Simulation summary

Task: estimate the VASP (PBEsol) result for Ga-doped Si (1×10¹³ cm⁻³) under +0.45% strain (remark: the next with an even envelope).
Answer: splitting to the next level 30.3 meV

Task: estimate the PBE result for the tetragonal RbRu2P2 (001) surface in I4/mmm.
Answer: work function 1.08 eV

Task: estimate the r2SCAN+rVV10 result for the monoclinic K2Cd2O3 (100) surface in P21/c.
Answer: surface energy 0.74 J/m2

Q: What does our DFT code (PBEsol) give for Si: silicon with 1 B, 1 P and 1 H added, and 1 Si removed, in charge state +1, structure b6b2bb?
A: The energy from the start is -0.28 eV.

Task: estimate the r2SCAN result for monoclinic Sr2PO3N in C2/m.
Answer: theoretical least direct gap 4.54 eV

Task: estimate the r2SCAN result for tetragonal U2Pt2In in P4/mbm.
Answer: largest atomic moment 2.17 μB, magnetisation 0.00 T, size of the spin polarisation at Fermi level 0.0 % and lead of parallel spins over the best other order -24 meV per magnetic atom

Task: estimate the PBE result for cubic thorium(II) oxide in Fm-3m.
Answer: volume 16.6 Å³/atom

Task: estimate the r2SCAN result for cubic LaRhGe in P213.
Answer: volume 22.7 Å³/atom

Q: What does r2SCAN give for orthorhombic Zr5Ge2Si in Cmcm?
A: The density is 6.64 g/cm³, the energy above competing phases is 6 meV/atom, the cohesive energy is 5.98 eV/atom and the states at Fermi level is 0.41 per eV per atom.

Q: What does r2SCAN+rVV10 give for the (001) surface of GaZrSe in P4/nmm?
A: The surface energy is 0.54 J/m2.

Q: What does PBE give for tetragonal Sc2Ru in I4/mcm (ISPIN = 1)?
A: The energy of formation is -0.43 eV/atom.

Q: What does r2SCAN give for cubic Sc3PbO in Pm-3m?
A: The net moment is 0.00 μB/atom.

Q: What does PBE give for monoclinic K3SrAlO4 in C2?
A: The net moment is 0.00 μB/atom.

Measurements on Au on GaP find a Schottky barrier for electrons of 1.3 eV ((110) face, 300 K, n-type, atomically clean surface, C-V).
Task: estimate the DFT code (PBE) result for (110) GaP in contact with Au.
Answer: electron barrier 1.54 eV, log10 of the density of mid-gap states 14.41 per eV and cm², work of separation 1.44 J/m² and pinning slope S 0.042

Task: estimate the r2SCAN+rVV10 result for Ba2Ge in Pnma.
Answer: energy of formation -0.66 eV/atom

Task: estimate the r2SCAN result for monoclinic SrCl2·2H2O in C2/c.
Answer: electronic permittivity by r2SCAN 2.72

Task: estimate the PET-MAD corrected by r2SCAN, by classical dynamics result for rhombohedral K2PbBe2F8 in R-3m (remark: an upper limit).
Answer: log10 of F's tracer diffusion coefficient (or its upper limit) at 800 K in the perfect crystal, in dynamics under a potential corrected by DFT -8.29 cm²/s and log ionic conductivity of F (or its upper limit) at 800 K in the perfect crystal -3.29 log₁₀ of S/cm

Q: What does r2SCAN+rVV10 give for tetragonal ThCuAsO in P4/nmm?
A: The theoretical band gap is 0.00 eV.

Q: What does r2SCAN give for rhombohedral RbTa(BO3)2 in R-3?
A: The net moment is 0.00 μB/atom.

Q: What does r2SCAN+rVV10 give for monoclinic TaNbV2O10 in P21/c?
A: The volume is 15.8 Å³/atom.

Q: What does r2SCAN give for Ho2LuNi2 in C2/m?
A: The volume is 21.5 Å³/atom.

Task: estimate the r2SCAN result for monoclinic LaTmSiO5 in C2/c (remark: 4f moments left out).
Answer: net moment 0.00 μB/atom

Experimentally, TlBr (Pm-3m) has a volume of 31.52 Å³/atom (diffraction).
Q: What does r2SCAN give for rock salt thallium monobromide in Fm-3m?
A: The volume is 37.3 Å³/atom.

In experiments on PON (alloy, I-42d), the formation enthalpy is -371.7 kJ/mol (298 K, high-temperature solution calorimetry in sodium molybdate melt).
Task: estimate the r2SCAN result for cristobalite-type phosphoryl nitride in I212121.
Answer: energy of formation -1.28 eV/atom

Q: What does r2SCAN give for Sr2DyCu3O6 in P4/mmm?
A: The energy of formation is -2.15 eV/atom.

Task: estimate the r2SCAN result for PdAu5Cd in Cm.
Answer: energy of formation -0.15 eV/atom

Q: What does r2SCAN give for monoclinic KLiZnO2 in C2/m?
A: The density is 3.75 g/cm³, the energy above competing phases is -29 meV/atom and the cohesive energy is 3.63 eV/atom.

Q: What does r2SCAN give for tetragonal BaSc4Au3In in P4/nmm?
A: The energy of formation is -0.70 eV/atom.

In the lab, ZrRu (Pm-3m) shows a volume of 17.16 Å³/atom (diffraction).
Task: estimate the r2SCAN result for B2 ZrRu.
Answer: volume 17.3 Å³/atom

Q: What does r2SCAN give for orthorhombic DyRe2SiC in Cmcm?
A: The states at Fermi level is 0.431 per eV per atom.

Experiment gives SnF4 (I4/mmm) a volume of 13.01 Å³/atom (diffraction).
Q: What does optB86b-vdW give for tetragonal stannic fluoride in I4/mmm?
A: The volume is 13.4 Å³/atom.

Task: estimate the BEEF-vdW result for tetragonal Co7Al8 in P4/m.
Answer: density 5.83 g/cm³ and states at Fermi level 0.43 per eV per atom